First-principles data

Task: estimate the r²SCAN+rVV10 result for W8Sn4TeS15Se8 (P1).
Answer: lattice parameter a 9.165 angstrom, cell length b 9.416 angstrom and length of lattice vector c 9.418 angstrom

Q: What does HISS+SOC give for trirutile-type MgBi2O6?
A: The theoretical largest spacing between adjacent energy levels near the Fermi level is 2.383 eV and the theoretical ε(lowest unoccupied) − ε(highest occupied) is 2.383 eV.
Experimentally, it has an optical gap of 1.8 eV (at an unstated temperature, on a degenerate n-type polycrystal).